r2SCAN run on tetragonal ordered In0.2Al0.8P (space group I-4) finished: computed smallest direct gap = 2.429 eV
PBEsol run on trigonal MgH6Cu3O6Cl2 (space group P-3m1) finished: largest spin moment on one atom = 0.630 μB
HSE12s run on AgMnO4 (space group P21/c), (010) surface, 12.5 Å film finished: computed band gap = 1.64 eV
r2SCAN+rVV10 run on monoclinic Ru5Rh2Al7 (space group P2/m), substitutional silicon impurity at the aluminum site (site 3 of 4), 1 in 14 finished: density of states within about 0.4 eV of the Fermi level = 0.512 states/eV per atom
optPBE-vdW run on LaCu7O12 (space group Im-3), Zn substituting for Cu (6-fold site), 1 in 14 finished: density of states within about 0.4 eV of the Fermi level = 0.428 states/eV per atom
HSEsol run on LaVO3, thin film exposing the (100) face, about 8 Å thick, with S for the outermost O finished: electron affinity = 4.67 eV
HSE06 run on tetragonal Ti3Co5B2 (space group P4/mbm), neutral cobalt antisite on the boron site, 40-atom cell, from the pure elements (remark: doubtful: it includes the strain energy of another functional's geometry) finished: formation energy = 2.38 eV
HSE06 run on (0 1 0) orthorhombic Pb3S2Se surface (space group Immm), 12.0 Å film finished: mean distance to the nearest neighbour = 2.743 Å, distance between the film's outermost nuclei = 9.285 Å, shortest distance between two atoms = 2.694 Å
HSE06 run on (0 1 0) monoclinic MgAu3Zn4 surface (space group C2/m), 7.3 Å film (remark: doubtful: it includes the strain energy of another functional's geometry) finished: surface energy = 1.07 J/m²
HSE06 run on La3IrNi2Zn3 (space group P-62m), (10-10) surface, 12.3 Å film finished: computed band gap = 0.00 eV
PBEsol run on NiAg2Al3 (space group P-6m2), neutral Ni vacancy, 24-atom cell, from the pure elements finished: formation energy = 1.25 eV
PBEsol run on Tl2CdGeSe4 (space group I-42m) finished: mean electron effective mass = 0.46 electron masses
rigid-ion Morse (force field) run on rock salt BaO finished: shear modulus (Hill average) = 29.22 GPa, Young's modulus (Hill average) = 74.94 GPa, elastic constant C11 = 137.9 GPa, elastic constant C12 = 17.12 GPa, elastic constant C44 = 17.12 GPa, Poisson's ratio (Hill average) = 0.282 [experimental value: shear modulus = 36.7 GPa, C11 = 126.1 GPa (experimental value quoted from Madelung's handbook), C12 = 48.1 GPa (single crystal, 293 K, ultrasonic), C44 = 34.4 GPa (cubic, single crystal, 298 K), Poisson's ratio = 0.297 (rock salt, 298 K, adiabatic, Hill average of single-crystal constants, ultrasonic pulse)]
LDA run on monoclinic InSb5Se4Te5 (space group Cm), atomically thin sheet, 2 layers (remark: doubtful) finished: mean electron effective mass = 0.15 electron masses
HSE06 run on MnZrS3 (space group P21/m) finished: largest spin moment on one atom = 4.403 μB
BLYP run on triclinic In5Al2As7 (space group P1) finished: computed widest gap near the Fermi level = 0.248 eV, computed gap between filled and empty levels = 0.248 eV
r2SCAN+rVV10 run on trigonal TiSn3S6Se2 (space group P3m1), neutral vacancy on the sulfur sublattice (site 4 of 6), 36-atom cell, from the pure elements finished: formation energy = 1.62 eV
WC run on KRh2P2 (space group I4/mmm), (100) surface, 3.9 Å film finished: surface energy = 1.24 J/m²
r2SCAN run on (0 1 0) orthorhombic ordered Mg0.5Cd0.5S surface (space group Pmmn), 10.6 Å film finished: surface energy = 0.44 J/m²
r2SCAN+SOC run on (1 0 0) monoclinic SrY4Se5 surface (space group C2/m), 11.8 Å film finished: density of states within about 0.2 eV of the Fermi level = 0.409 states/eV per atom
r2SCAN run on (1 0 0) orthorhombic CuBiO3 surface (space group Pnma), 9.9 Å film (remark: doubtful: it includes the strain energy of another functional's geometry) finished: surface energy = 0.43 J/m²
PBEsol run on Lu2PdPtSi2 (space group Pc) (remark: doubtful: it relaxed to a cell whose proportions differ from the given one's by over 8%) finished: formation energy = -1.01 eV per atom
MACE-MPA-0+D3(BJ) (machine-learned potential) run on PNO (space group I212121), Sb substituting for P, 1 in 12 finished: substitution energy = 3.63 eV
HISS run on Pb2CdO2I2, N substituting for O in a sheet, 1 in 10 finished: electron affinity = 4.63 eV
r2SCAN+SOC run on (1 1 0) tetragonal Ti2W surface (space group I4/mmm), 13.5 Å film finished: surface energy = 2.26 J/m²
r2SCAN+rVV10 run on VIn2AlO6 (space group R3), neutral O vacancy (site 2 of 2), 40-atom cell, from the pure elements (remark: doubtful: it includes the strain energy of another functional's geometry) finished: formation energy = 4.76 eV
r2SCAN run on rhombohedral V3FeGaSe8 (space group R3m), neutral iron antisite on the vanadium site, 26-atom cell (remark: doubtful: the cells may differ in a second way, such as a distortion that only some of them made, so their differences needn't come from the stated change) finished: density of states within about 0.4 eV of the Fermi level = 0.403 states/eV per atom, spin polarisation near the Fermi level = 48.17 %, net spin moment of the cell = 17 μB, largest spin moment on one atom = 3.200 μB
HSE06 run on cubic CsKSiH6 (space group F-43m), neutral native potassium interstitial, 72-atom cell, from the pure elements (remark: doubtful: it includes the strain energy of another functional's geometry) finished: formation energy = 1.12 eV
PBEsol run on (1 1 0) orthorhombic Mn2PtPd surface (space group Pmmm), 4.4 Å film (remark: not the ground state) finished: net magnetic moment = 2.29 μB per atom
HISS run on cubic ZnCr2Te4 (space group Fd-3m), neutral zinc antisite on the chromium site, 28-atom cell finished: net spin moment of the cell = 20.18 μB, largest spin moment on one atom = 3.468 μB
HSE06 run on orthorhombic Cd3Hg3SeTe5 (space group Pmm2), neutral vacancy on the mercury sublattice (site 3 of 3), 24-atom cell, from the pure elements (remark: doubtful: it includes the strain energy of another functional's geometry) finished: formation energy = 2.51 eV
PET-OMat-S (machine-learned potential) run on orthorhombic Ti12Hf3In (space group Imm2) finished: volume = 18.6 Å³ per atom